Computed values

Task: estimate the rSCAN result for zinc-blende Si0.5Ge0.5 (No. 216).
Answer: calculated band gap 0.78 eV
Experimentally, Si0.5Ge0.5 (alloy, amorphous) has an optical gap of 1.43 eV (film, hydrogenated a-Si,Ge:H, about 50 at.% Ge, magnetron sputtered, Tauc plot).

Q: What does DFT-PBE give for HfGe2Si3N8 (No. 6)?
A: The calculated band gap is 2.67 eV.

Task: estimate the HSE06@PBE result for the (010) surface of HfZrSe4 (P21/m) (5.9 Å film).
Answer: calculated band gap 1.59 eV

Task: estimate the DFT-PBE result for the (11-20) surface of In2GaN3 (P3m1) (6.8 Å film).
Answer: calculated band gap 0.78 eV

Q: What does HSE06@PBE give for Al3PAs2 (No. 119)?
A: The calculated band gap is 2.09 eV.

Q: What does DFT-PBE give for the (11-20) surface of wurtzite ZnTe (slab thickness = 6.5 Å)?
A: The calculated band gap is 2.06 eV.
Experimentally, ZnTe (P63mc) has an optical gap of 3.13 eV (nanostructure, 1.5 nm, (11-20) face, UV-Vis absorption).

Task: estimate the DFT-PBEsol result for TiGeSi2N4O2 (No. 1).
Answer: calculated band gap 2.64 eV

Task: estimate the revPBE result for NbWMo (No. 156).
Answer: calculated band gap 0.00 eV

Task: estimate the HSE06@PBE result for a sheet of Ga6TeSe3S2 (Cm) (1 layer).
Answer: calculated band gap 2.81 eV

Task: estimate the DFT-PBE result for the (001) surface of cubic ScN (slab thickness = 11.2 Å) (remark: doubtful: so small a gap may close between the k-points).
Answer: calculated band gap 0.03 eV
In the lab, bulk ScN (rock salt, Fm-3m) shows a band gap of 1.2 eV (ARPES).

Q: What does revPBE give for the (001) surface of Pt (No. 225) (slab thickness = 5.9 Å)?
A: The calculated band gap is 0.00 eV.
In the lab, bulk Pt (Fm-3m) shows a band gap of 0 eV (a metal, no gap).

Task: estimate the DFT-PBEsol result for the (110) surface of Li2GaPTe (No. 123) (slab thickness = 5.0 Å).
Answer: calculated band gap 0.00 eV

Task: estimate the HSEsol result for the (100) surface of LiCuO2 (No. 12) (slab thickness = 5.0 Å) (remark: doubtful: the step to a band edge, which was taken from another method's bands, may not hold here).
Answer: calculated band gap 2.47 eV

Q: What does DFT-HSE06 give for the (100) surface of K2PdAs2 (Cmcm) (9.9 Å film) (remark: doubtful: the run may have ended in a false, metastable or unconverged electronic or spin state)?
A: The calculated band gap is 0.00 eV.

Task: estimate the DFT-PBEsol result for the (10-10) surface of h-MgO (slab thickness = 9.1 Å).
Answer: calculated band gap 3.08 eV
When bulk MgO (NaCl type, Fm-3m) is measured, the band gap is 8.0 eV.

Q: What does DFT-PBE give for BaPbTi2O6 (No. 107)?
A: The calculated band gap is 1.96 eV.

Q: What does DFT-PBEsol give for the (100) surface of ordered Ti0.5Zr0.5 (No. 59) (slab thickness = 6.1 Å)?
A: The calculated band gap is 0.00 eV.

Task: estimate the DFT-PBEsol result for a (10-10) film of MoP (thickness t ≈ 8 Å).
Answer: calculated band gap 0.00 eV

Task: estimate the rev-vdW-DF2 result for the (100) surface of In (No. 139) (slab thickness = 6.7 Å).
Answer: calculated band gap 0.00 eV
Experiment gives bulk In (I4/mmm) a band gap of 0 eV (a metal, no gap).

Task: estimate the HSE06@PBE result for monoclinic HfO2 (P21/c).
Answer: calculated band gap 5.89 eV
Measurements on HfO2 (P21/c) find a band gap of 6.0 eV (monoclinic, approximate).

Task: estimate the DFT-r2SCAN result for vacancy-ordered double perovskite Cs2WCl6 (No. 225).
Answer: calculated band gap 0.00 eV

Q: What does PBE0@PBE give for alpha-quartz SiO2 (P3221)?
A: The calculated band gap is 8.44 eV.
Measurements on SiO2 (P3221) find a band gap of 9.0 eV (quartz, approximate).

Task: estimate the DFT-PBEsol result for the (010) surface of ordered Sr0.25Ca0.75O (No. 12) (slab thickness = 6.9 Å).
Answer: calculated band gap 2.20 eV

Task: estimate the DFT-PBE result for MnInV2O8 (No. 12).
Answer: calculated band gap 0.36 eV